crystal & space group & system & method & remark & result & experiment \\
\hline
TbRbSe2 & R-3m, no. 166 & - & optB88-vdW & 4f levels left out & calculated direct band gap 2.56 eV & - \\
hexagonal La2O2S & P-3m1 & - & PBE+D3 & - & formation energy per atom -3.24 eV/atom & formation enthalpy -1724 kJ/mol (powder, average of compiled experimental values) \\
Al2Fe3Si3O12 & Ia-3d, no. 230 & - & LDA & - & stiffness matrix element C33 299 GPa; stiffness matrix element C44 79.5 GPa; stiffness matrix element C66 79.5 GPa & C44 94.4 GPa (almandine garnet, single crystal, 293 K, natural garnet) \\
MnRu2Ge & Fm-3m, no. 225 & - & PET-OMATPES (a learned potential that was trained on r2SCAN), at its own relaxed structure and not DFT's & - & formation energy per atom -0.39 eV/atom & - \\
spinel Cr2CdO4 & Fd-3m, no. 227 & - & PBE+D3 & without LO-TO splitting & highest phonon wavenumber at q = 0 (without LO–TO splitting) 659 cm⁻¹ & highest zone-centre phonon 647 cm⁻¹ (cubic spinel, single crystal, 290 K, Raman scattering) \\
wolframite-type MgWO4 & P2/c & - & revPBE+D3 & without LO-TO splitting & highest phonon wavenumber at q = 0 (without LO–TO splitting) 899 cm⁻¹ & highest zone-centre phonon 916.8 cm⁻¹ (wolframite, single crystal, Raman scattering) \\
CdMg3 & P63/mmc, no. 194 & - & rev-vdW-DF2 & - & lattice parameter a 6.267 Å; unit cell dimension c 5.073 Å & a = 6.26, c = 5.07 Å (D0_19, phase below 160 °C) \\
Li2TiGeO5 & P4/nmm & - & PBE0 & - & lattice parameter a 6.591 Å; unit cell dimension c 4.451 Å & a = 6.611, c = 4.437 Å (X-ray powder diffraction) \\
Si2ON2 & Cmc21 & - & optB86b-vdW & - & lattice parameter a 8.927 Å; lattice parameter b 5.503 Å; unit cell dimension c 4.871 Å & a = 8.843, b = 5.473, c = 4.835 Å (on the paper's own axes) \\
KH3Se2O6 & Pbcn & - & B3LYP & - & formation energy per atom -1.04 eV/atom & formation enthalpy -1329.1 kJ/mol (polycrystal, 298.15 K, solution calorimetry) \\
LiYF4 & I41/a & - & r2SCANh & - & Debye temp. 429 K & - \\
diamond-cubic Ge & Fd-3m & - & revTPSS & - & orientation-averaged shear modulus G 49.0 GPa; E (polycrystalline average) 118 GPa; isotropic Poisson's ratio 0.208; stiffness matrix element C11 115 GPa; stiffness matrix element C12 43.8 GPa; stiffness matrix element C13 43.8 GPa & shear modulus 54.5 GPa (isotropic aggregate from single-crystal elastic constants), Young's modulus 132 GPa, Poisson's ratio 0.26 (296 K), C11 128.35 GPa (single crystal, 298 K), C12 48.3 GPa (single crystal, 298 K, adiabatic) \\
GdB6 & Pm-3m, no. 221 & - & revPBE+D3 & in its own antiferromagnetic order & net magnetization 0.00 μB/atom & - \\
tetragonal BaO2 & I4/mmm, no. 139 & - & r2SCAN & - & static dielectric constant ε0 14.0 & static permittivity 10.7 (298 K, at 2 MHz) \\
rutile FeF2 & P42/mnm & - & rev-vdW-DF2 & - & bulk modulus B0 102 GPa & bulk modulus 100 GPa (rutile, single crystal, 298 K, isothermal, high-pressure X-ray diffraction) \\
wurtzite ZnO & P63mc & on the r2SCAN structure & r2SCAN with independent particles and r2SCAN's gap & - & high-frequency dielectric constant 4.37 & electronic permittivity 3.72 \\
In2Na2GeSe6 & Cc, no. 9 & - & r2SCAN+rVV10 & - & atomic volume 28.4 A^3/atom & volume 28.33 Å³/atom (293 K, diffraction) \\
tetragonal Mo2N & - & - & r2SCAN+rVV10 & - & stiffness matrix element C33 434 GPa; stiffness matrix element C44 48.0 GPa; stiffness matrix element C66 165 GPa & - \\
full-Heusler VRu2Si & - & - & PBE+D3 & - & V spin magnetic moment ms 0.78 Bohr magnetons & - \\
Sn3HgCs2S8 & P212121, no. 19 & - & r2SCANh & - & atomic volume 32.1 A^3/atom & volume 30.25 Å³/atom (293 K, diffraction) \\
portlandite CaO2H2 & - & - & B3LYP & - & lattice parameter a 3.624 Å; unit cell dimension c 5.108 Å & a = 3.584, c = 4.896 Å (CdI2 type) \\
Ga2CaO4 & Pna21, no. 33 & - & PBE & - & lattice parameter a 10.433 Å; lattice parameter b 7.860 Å; unit cell dimension c 9.263 Å & a = 10.189, b = 7.725, c = 9.032 Å (diffraction, on the paper's own axes) \\
cubic perovskite MnTlCl3 & Pm-3m, no. 221 & - & PBE+U & - & formation energy per atom -1.46 eV/atom & - \\
V4KO10 & Cmcm, no. 63 & - & r2SCAN+D3 & - & V spin magnetic moment ms 0.24 Bohr magnetons & - \\
B2 CoAl & Pm-3m & - & optB88-vdW & - & formation energy per atom -0.61 eV/atom & formation enthalpy -26.4 kcal/mol, or -0.572 eV/atom (298 K) \\
TeI4 & I41/amd, no. 141 & - & HSE06 & - & formation energy per atom -0.12 eV/atom & TeI4 (phase not stated): formation enthalpy -45.18 kJ/mol (298.15 K, vapour pressure) \\
rock salt TmAs & Fm-3m, no. 225 & - & HSEsol & - & lattice parameter a 5.665 Å & a = 5.711 Å (NaCl type) \\
A15 Nb3Ge & Pm-3n & - & revPBE+D3 & - & formation energy per atom -0.37 eV/atom & - \\
3C-SiC & - & - & vdW-DF3-opt2 & without LO-TO splitting & highest phonon wavenumber at q = 0 (without LO–TO splitting) 781 cm⁻¹ & highest zone-centre phonon 797.5 cm⁻¹ (3C (zinc blende), 292 K, FTIR reflectance) \\
LiN3 & C2/m, no. 12 & - & r2SCAN+rVV10 & - & lattice parameter a 5.484 Å; lattice parameter b 3.262 Å; unit cell dimension c 4.802 Å; angle β between lattice vectors a and c 104.15 degrees & a = 5.627, b = 3.319, c = 4.979 Å (on the paper's own axes) \\
B2 AuCs & - & - & r2SCANh & - & atomic volume 39.5 A^3/atom & volume 38.60 Å³/atom (293 K, diffraction) \\
D022 NbAl3 & I4/mmm & - & revTPSS & - & lattice parameter a 3.829 Å; unit cell dimension c 8.574 Å & a = 3.848, c = 8.615 Å (tetragonal) \\